Calculated properties

Experiment gives CsNaS (P4/nmm) a volume of 30.43 Å³/atom (diffraction). We ran PET-OMAD-S (machine-learned potential) on CsNaS [P4/nmm, No. 129] and found that its volume is 29.3 Å³/atom.
When Ti₄TaV₃Mn₂ [Amm2, No. 38] is calculated with DFT (r2SCAN), the bulk modulus is 159 GPa.
When CdMg₃SeTe₃ [Amm2, No. 38] is calculated with DFT (PBEsol) (remark: without LO-TO splitting), the highest zone-center phonon is 285 cm-1.
We ran WC on Be2Cd3SSe4 [Imm2] and found that its electron effective mass is 0.13 m_e.
Experimentally, GaN (P63mc) has a band gap of 3.39 eV (300 K). When wurtzite GaN [P6₃mc, No. 186] is calculated with DD-r2SCANH, the calculated smallest direct gap is 3.546 eV.
We ran DFT-LDA on AlB₂ [P6/mmm, No. 191] and found that its calculated band gap is 0.00 eV.
We ran GW (G0W0 from r2SCAN) on CdPb₃Sn₂Se₄Te₂ [C2, No. 5] and found that its calculated band gap is 0.39 eV.
We ran DFT (PBEsol) on ZrNbWPd [Immm, No. 71] (+2% [010] uniaxial strain, lateral dimensions fixed) and found that its density of states within about 0.2 eV of the Fermi level is 0.821 states/eV per atom, its energy relative to the unstrained cell is 5.366 meV/atom and its uniaxial stress, positive in tension is 4.840 GPa.
Experimentally, unstrained Cu2CdSnSe4 (I-42m) has a volume of 24.26 Å³/atom (diffraction). We ran DFT (r2SCAN) on stannite Cu₂CdSnSe₄ (-3.6% (100) biaxial strain) and found that its volume is 23.9 Å³/atom.
We ran DFT (r2SCAN) on PtSn3S8 [R-3m] and found that its density is 4.862 g/cm³, its mean distance to the nearest neighbour is 2.474 Å, its lattice constant a is 7.358 Å, its lattice constant c is 17.65 Å and its mean distance from the Pt site to its 6 nearest neighbours is 2.403 Å.
When LiHfPdGa [F-43m, No. 216] is calculated with DFT-LDA, the volume is 14.7 Å³/atom.
When In₄Al₃P₂Sb₅ [R3m, No. 160] is calculated with DFT (PBEsol), the formation energy is -0.10 eV/atom.
When Ti₄AuAg [P4/mmm, No. 123] is calculated with PBEsol+DMFT, the largest lasting moment of a d shell in the paramagnet is 0.132 μB, the largest instantaneous moment of a d shell is 1.678 μB and the mass enhancement of the quasiparticles is 1.171.
We ran DFT (PBEsol) on LaFeCoP2 [I-4m2] and found that its bulk modulus is 139 GPa.
Experimentally, PbO2 (P42/mnm) at ambient pressure has a highest zone-centre phonon of 653 cm⁻¹ (Raman). We ran DFT (PBEsol) on PbO₂ [C2/m, No. 12] (P = 3 GPa) (remark: without LO-TO splitting) and found that its highest zone-center phonon is 626 cm-1.
We ran DFT-LDA on Sn₃AsO₄F₃ [R3, No. 146] (in the unit cell of Sn₃PO₄F₃) and found that its calculated band gap is 3.38 eV.